Computed values

optB88-vdW run on WTiSi2 (P2_1/m) finished: formation energy = -0.29 eV atom⁻¹
rMS-RPBEl run on Al3BN2Sb2 (P3m1) finished: cell volume per atom = 16.3 Å^3/atom
PET-MAD-S 1.6 (machine-learned potential) run on Ca5SeS3Te (Cm) finished: G_VRH = 35.48 GPa, Young's modulus (Voigt–Reuss–Hill average) = 86.69 GPa, Poisson's ratio (Hill) = 0.222, polycrystalline longitudinal elastic wave velocity vl = 5.514 km s⁻¹, transverse wave speed cT in a polycrystalline solid = 3.297 km s⁻¹, Debye temperature (elastic) = 368.6 K
r2SCAN run on AlIn2As3 (P6_322) finished: density of states within about 0.4 eV of the Fermi energy = 0.355 states/eV per atom, highest Gamma-point phonon wavenumber of the calculated cell = 203.1 1/cm, alloy formation enthalpy from the P63/mmc parent compounds AlAs and InAs = 61.87 meV per atom
PET-MAD-S 1.6+D3(BJ) (machine-learned potential) run on t-LaVO4 finished: cell volume per atom = 15.0 Å^3/atom [measured: LaVO4 (P21/c): volume 13.90 Å³/atom (293 K, diffraction)]
r2SCAN run on InTlBi2 (I-42d) finished: cell volume per atom = 39.9 Å^3/atom
r2SCAN+SOC run on ordered In0.25Ga0.5Al0.25Sb (C2/m) finished: cell volume per atom = 25.0 Å^3/atom
LDA run on CoTiO3 (R-3) finished: density of states within about 0.2 eV of the Fermi energy = 0.751 states/eV per atom, spin polarization near the Fermi level = -100 %, largest local spin magnetic moment μ_spin = 2.493 Bohr magnetons [measured: ordered moment 3.08 μB (for Co, at 1.5 K, by neutron diffraction, on a powder)]
HSE06 run on In5Ge (P2/m) finished: calculated E_gap = 0.00 eV
SCAN+rVV10 run on cubic CaHfF6 finished: cell volume per atom = 18.9 Å^3/atom
HSE06 run on YWB4 (P6/mmm) finished: calculated E_gap = 0.00 eV
WC run on MnAl (Cmcm) finished: net magnetization = 1.29 μ_B/atom